{"formula": "C9H11N3O2S", "sg": "Cc", "xc": "r2SCAN with spin–orbit coupling", "r2SCAN gap with the coupling [eV]": 2.62}
{"formula": "MgAl", "sg": "I41/a", "xc": "r2SCAN", "states at the Fermi level [per eV per atom]": 0.39}
{"formula": "CaY2Ag3In3", "sg": "Amm2", "xc": "r2SCAN", "field gradient Vzz (Ca) [×10²¹ V/m²]": -0.91, "field gradient's asymmetry (Ca)": 0.05, "quadrupole coupling size (Ca) [MHz]": 0.899, "highest NQR line (Ca) [MHz]": 0.193, "field gradient Vzz (Y) [×10²¹ V/m²]": 1.60, "field gradient's asymmetry (Y)": 0.18}
{"formula": "Sr3FeO4F", "sg": "I4/mcm", "xc": "r2SCAN+U shifted to the HSE06 gap", "onset of direct absorption at 1 per μm [eV]": 4.59, "computed onset above band gap [eV]": 0.13, "onset of direct absorption at 10 per μm [eV]": 5.19, "direct absorption at 589 nm [per μm]": 0.00, "efficiency of an ideal solar cell 0.5 μm thick by direct absorption [%]": 0.0}
{"formula": "YClF2", "sg": "Cmcm", "xc": "r2SCAN", "field gradient Vzz (F) [×10²¹ V/m²]": -4.07, "field gradient's asymmetry (F)": 0.26}
{"formula": "C22H17N", "sg": "C2", "xc": "r2SCAN+rVV10", "nearest neighbours (C–H) [Å]": 1.08, "nearest neighbours (C–N) [Å]": 1.38, "nearest neighbours (C–C) [Å]": 1.39}
{"formula": "La5Sc4", "sg": "I4/mmm", "xc": "r2SCAN", "nearest neighbours (Sc–Sc) [Å]": 3.21, "nearest neighbours (La–La) [Å]": 3.52}
{"formula": "GdMgPt", "sg": "P-62m", "xc": "r2SCAN", "nearest neighbours (Mg–Pt) [Å]": 2.72, "nearest neighbours (Gd–Pt) [Å]": 3.03}
{"formula": "C12H12O2", "sg": "P21/c", "xc": "r2SCAN+rVV10", "elastic constant (C46) [GPa]": -1.2}
{"formula": "C3H8NNaO6S", "sg": "P21/c", "expt.": "volume = 9.44 Å³/atom (298 K, diffraction)", "xc": "r2SCAN+rVV10", "volume [Å³ per atom]": 9.0}
{"formula": "Sr2Pd3Ga4Ge", "sg": "P-4m2", "xc": "r2SCAN", "interband ε2 (0.5 eV)": 77, "interband ε2 (0.75 eV)": 53, "interband ε2 (1 eV)": 40, "interband ε2 (1.25 eV)": 27, "interband ε2 (1.5 eV)": 23, "interband ε2 (2 eV)": 16}
{"formula": "VCrMn2", "sg": "Fm-3m", "xc": "r2SCAN", "net moment [μB per atom]": 0.25}
{"formula": "FrCuMgSe2", "sg": "Cmme", "xc": "r2SCAN+rVV10", "mean electron mass [electron masses]": 0.40}
{"formula": "Mg4RhPt", "sg": "C2/m", "xc": "r2SCAN", "energy of formation [eV per atom]": -0.55}
{"formula": "Pd6Ga2B", "sg": "Fm-3m", "xc": "r2SCAN", "nearest neighbours (Pd–B) [Å]": 2.04, "nearest neighbours (Pd–Ga) [Å]": 2.83}
{"formula": "Ba4Sn3MoO12", "sg": "I4/mmm", "xc": "r2SCAN+U", "energy of formation [eV per atom]": -2.56}
{"formula": "Tl2CdCl4", "sg": "Pbam", "xc": "r2SCAN+rVV10", "elastic constant (C44) [GPa]": 9.7, "elastic constant (C55) [GPa]": 13.7, "elastic constant (C66) [GPa]": 11.7}
{"formula": "Ti3RuSe6", "sg": "R-3", "xc": "r2SCAN", "resistivity times mean free path along worst axis [×10⁻¹⁶ Ω m²]": 46.8, "spin polarisation of current [%]": 24}
{"formula": "ScMn7Fe5", "sg": "Cm", "xc": "r2SCAN", "site moments (Sc) [μB]": -0.33}
{"formula": "ordered Ba0.5Sr0.5Bi2", "sg": "Pm", "xc": "r2SCAN+rVV10", "resistivity times mean free path along worst axis [×10⁻¹⁶ Ω m²]": 228}
{"formula": "In", "sg": "Fddd", "xc": "r2SCAN", "states at the Fermi level per eV per atom of its element (In 5s)": 0.12, "states at the Fermi level per eV per atom of its element (In 5p)": 0.28}
{"formula": "Rh5IrIn6", "sg": "P2/m", "xc": "r2SCAN", "resistivity times mean free path along worst axis [×10⁻¹⁶ Ω m²]": 24.2}
{"formula": "Tutton salt Rb2Mn(SO4)2·6H2O", "xc": "r2SCAN+U", "electrons per atom (filled shells, S 3p)": 1.2, "band centre from the valence band top (filled shells, S 3p) [eV]": -6.99, "electrons per atom (filled shells, O 2p)": 5.0, "band centre from the valence band top (filled shells, O 2p) [eV]": -4.37}
{"formula": "C14H6Ag2N2NiO10", "sg": "P-1", "xc": "r2SCAN+rVV10", "hole density of states mass [m_e]": 4.8, "effective density of valence states at 300 K [per cm³]": 2.6e+20, "distance to the next valence band of its spin [eV]": 0.11}